Compound	Space group	System	measured	Method	Result
Lu5CuSe6S2	R3m	-	-	PBEsol	computed minimum direct band gap 0.995 eV
Y3TaO7	Cmcm	-	-	HSE06	computed minimum direct band gap 5.183 eV
In5Ga3Se7S	P3m1	+2.4% biaxial strain in the (0001) plane	-	r²SCAN+D3(BJ)	computed minimum direct band gap 0.498 eV
C4H4FN3O	P21/c, No. 14	pressure: 4 GPa	-	DD-r²SCANH	computed minimum direct band gap 5.888 eV
wurtzite CdTe	P63mc	-	CdTe (P63mc): band gap = 1.47 eV (film, UV-Vis absorption)	B3LYP	computed minimum direct band gap 1.668 eV
AlCdCuSe3	Cm, No. 8	using the CuCdAlS3 cell parameters	-	GW (G0W0 from HSE06)	computed minimum direct band gap 2.012 eV
CaInI3	R3m	-	-	vdW-DF3-opt1	computed minimum direct band gap 3.358 eV
C10H8BCl2N2	P-1, No. 2	pressure: 1 GPa	-	r²SCAN0	computed minimum direct band gap 1.081 eV
Al2In4P5As	P3m1, No. 156	using the In4Ga2P5As cell parameters	-	GW (G0W0 from r²SCAN)	computed minimum direct band gap 1.563 eV
La3TaS7	Cmcm	-	-	r²SCAN	computed minimum direct band gap 1.495 eV
Mg3Cd4S2Se5	R3m, No. 160	(11-20) in-plane biaxial strain of +2.4%	-	HSE06	computed minimum direct band gap 1.042 eV; energy difference ΔE with respect to the unstrained lattice 9.245 meV atom⁻¹; average in-plane stress (tensile positive) 2.982 GPa
C2H12Ga2N2	P21/c, No. 14	pressure: 4 GPa	-	HSE06+D3(BJ)	computed minimum direct band gap 5.801 eV; mh* (harmonic average over directions) 1.563 mₑ
BaIn2O4	I4/mmm	-	BaIn2O4 (monoclinic, P21/c): band gap = 2.8 eV (powder, diffuse reflectance)	HSE06+D3(BJ)	computed minimum direct band gap 2.445 eV
Al2CuSbSe2	I-4m2, No. 119	-	-	rSCAN	computed minimum direct band gap 0.517 eV
ordered Zn0.25Cd0.75S0.875Se0.125	P3m1, No. 156	-	-	PBEsol	computed minimum direct band gap 0.660 eV
C10H10Cl2CdN6O2	P-1, No. 2	pressure: 1 GPa	-	HSE12s	computed minimum direct band gap 3.883 eV